Within r2SCAN meta-GGA, monoclinic SiGeAs2O (space group P21) is found to have a density of 4.219 g/cm³, a mean distance to the nearest neighbour of 1.971 Å, a lattice constant a of 6.118 Å, a lattice constant b of 6.159 Å, a lattice constant c of 6.263 Å and a β of the conventional cell of 117.2 °.
Within r2SCAN meta-GGA, B1 magnesium oxide is found to have a volume of 9.3 Å³/atom. Measurements on MgO (Fm-3m) find a volume of 9.35 Å³/atom (300 K, diffraction).
hexagonal Cs5AgSe3 (space group P-62m) was studied in PET-OMat-S (machine-learned potential), where its lowest optical phonon at the zone centre (negative if imaginary) equals 17.51 cm⁻¹.
Within DFT (PBEsol), B2 HfRu (space group Pm-3m) (ε_biax = -2% in the (110) plane) is found to have a density of states within about 0.2 eV of the Fermi level of 0.224 states/eV per atom, an energy relative to the unstrained cell of 15.72 meV/atom and a mean in-plane stress, positive in tension of -7.904 GPa.
MoCoSiGe (space group Pmm2) (on the lattice of MoRuSiGe) was studied in DFT (PBE), where its magnetic moment equals 0.06 μB/atom.
hexagonal ZrCrN2 (space group P-6) (in the unit cell of ZrWN2) was studied in DFT (PBEsol), where its mean distance to the nearest neighbour equals 2.096 Å and its mean distance from the Cr site to its 6 nearest neighbours equals 2.115 Å.
Within r2SCAN meta-GGA, hexagonal La2O3 (space group P-3m1) is found to have a volume of 16.4 Å³/atom. Experiment gives La2O3 (Ia-3) a volume of 18.62 Å³/atom (diffraction).
Within PET-OMAD-S+D3(BJ) (machine-learned potential), orthorhombic antimony telluride (space group Pnma) is found to have a shear modulus (Hill average) of 15.01 GPa, a Young's modulus (Hill average) of 39.67 GPa and a Poisson's ratio (Hill average) of 0.322. Measurements on Sb2Te3 (R-3m) find a shear modulus of 18 GPa (polycrystal, 300 K, resonant ultrasound) and a Young's modulus of 45 GPa (polycrystal, 300 K, resonant ultrasound).
Within r2SCAN meta-GGA, α-Pd3Mg (space group I4/mmm) is found to have a volume of 15.2 Å³/atom.
cubic tin dioxide (space group Fd-3m) was studied in HSEsol, where its calculated smallest direct gap equals 3.438 eV. In experiments on SnO2 (rutile, P42/mnm), the band gap is 3.6 eV (direct, low temperature).
trigonal MgZnAsCl (space group P3m1) (external pressure of 4.5 GPa) was studied in HSE06 hybrid DFT, where its calculated band gap equals 0.45 eV.
orthorhombic WTiSi2 (space group Pmc21) was studied in DFT (PBEsol), where its density of states within about 0.2 eV of the Fermi level equals 0.700 states/eV per atom.
TaNb2P3 (space group I4/mmm) (at 8 GPa) was studied in AM05, where its calculated band gap equals 0.00 eV.
Within revPBE, orthorhombic HfTi3O8 (space group Cmmm) (uniaxially strained by -0.75% along [010]) is found to have a calculated band gap of 2.08 eV.
Within DFT (PBEsol), TiHf (space group Pmm2) (-1% uniaxial strain along [100]) is found to have a longest distance from Hf to its first shell of neighbours of 3.198 Å and a mean transverse strain of 0.212 %.
Within r2SCAN meta-GGA, tetragonal Sr2TiSnO6 (space group I4/m) is found to have a calculated smallest direct gap of 3.612 eV.
Within SevenNet-l3i5 (machine-learned potential), cubic Ta3Nb (space group Fm-3m) is found to have a lowest optical phonon at the zone centre (negative if imaginary) of 106.7 cm⁻¹.
trigonal SrV2As2 (space group P-3m1) was studied in MACE-MPA-0 (machine-learned potential), where its shear modulus (Hill average) equals 14.73 GPa, its Young's modulus (Hill average) equals 40.93 GPa, its elastic constant C11 equals 89.24 GPa, its elastic constant C12 equals 42.93 GPa, its elastic constant C13 equals 44.19 GPa and its elastic constant C33 equals 120.8 GPa.
trigonal LiBSe2 (space group P3m1) (ε_biax = -1.5% in the (0001) plane) was studied in GW (G0W0 from PBE) (remark: doubtful: the step to a band edge, which was taken from another method's bands, may not hold here), where its calculated band gap equals 0.83 eV.
HfZrO4 (space group P21/c) (+1.12% shear strain between [001] and [010]) was studied in DFT-LDA, where its hole mass (harmonic mean over directions) equals 1.918 m_e, its energy relative to the unstrained cell equals 0.886 meV/atom and its shear stress equals 2.053 GPa.
Within LAK, tetragonal SnZr2CGe2 (space group I-4m2) is found to have a formation energy of -0.01 eV/atom.
Within SevenNet-0 (machine-learned potential), tetragonal NiCoAl2 (space group P4/mmm) (remark: without LO-TO splitting) is found to have a highest zone-center phonon of 312 cm-1.
Within r2SCAN meta-GGA, trigonal In2BP2As (space group P3m1) is found to have a density of states within about 0.2 eV of the Fermi level of 0.047 states/eV per atom, a shear modulus (Hill average) of 20.15 GPa, a Young's modulus (Hill average) of 55.39 GPa, an elastic constant C11 of 84.17 GPa, an elastic constant C12 of 70.25 GPa and an elastic constant C13 of 45.65 GPa.
Within PET-OMat-S (machine-learned potential), monoclinic Pb3Sn3S5Se (space group Cm) (ε_biax = -3% in the (001) plane) is found to have a volume of 26.2 Å³/atom.